Simulation summary

formula & space group & case & observed & method & result \\
\hline
AlB$_3$N$_3$P & #25 & - & - & PBE+D3(BJ) & hole mass (harmonic mean over directions) 0.791 m_e \\
Ba2RuNbO6 & P4/mmm & +1.5% biaxial strain in the (110) plane & - & SevenNet-l3i5 (machine-learned potential) & volume 14.1 Å³ per atom \\
antifluorite Li$_2$S & - & ε$_{biax}$ = +1% in the (001) plane & unstrained Li2S (Fm-3m): density 1.7 g/cm³ & GGA-PBEsol & density 1.661 g/cm³; mean distance to the nearest neighbour 2.461 Å; shortest distance from S to its first shell of neighbours 2.461 Å; longest distance from S to its first shell of neighbours 2.461 Å; strain normal to the (001) plane -0.454 % \\
Hf2ZrS4Se2 & - & sheet, +3.2% uniaxial strain along a shortest lattice vector & - & r²SCAN & ionization energy 6.46 eV \\
CaTi$_2$SnO$_6$ & #123 & - & - & MACE-MPA-0 (machine-learned potential) & volume 12.0 Å³ per atom \\
SiSn & P63mc & - & - & r²SCAN & energy relative to the I-4m2 structure -304.5 meV/atom \\
B1 PbS & - & ε$_{biax}$ = +1.5% in the (001) plane & unstrained PbS (Fm-3m): volume 26.15 Å³/atom (diffraction) & GGA-PBE & volume 27.7 Å³ per atom \\
Li$_3$WCo$_4$O$_8$ & #12 & - & - & r²SCAN & largest spin moment on one atom 2.640 μB \\